We ran GW (G₀W₀@r²SCAN) on anticotunnite Li₂O and found that its calculated energy band gap is 9.06 eV. In the lab, Li2O (Fm-3m) shows an optical gap of 6.6 eV (optical absorption).
When TiSi₉C₁₀ [P4̄m2, tetragonal] is calculated with HSE06, the calculated energy band gap is 1.89 eV.
When Ni₃CdB₂ [C2/m, monoclinic] is calculated with r2SCAN, the calculated energy band gap is 0.00 eV.
We ran HSE06 on Li₃MgScZrN₄ [Cm, monoclinic] and found that its calculated energy band gap is 2.82 eV.
We ran HSE06 on MgPH [P21/m] and found that its calculated energy band gap is 2.73 eV.
We ran G0W0 with spin-orbit coupling on GaAsO4 [Pnma] and found that its calculated energy band gap is 5.54 eV.
When LiZr2N3 [C2/m] is calculated with DD-r²SCANH with spin-orbit coupling, the calculated energy band gap is 1.55 eV.
We ran r²SCANh on Zn₁₅PdSn₈O₃₂ [P1̄, triclinic] and found that its calculated energy band gap is 0.95 eV.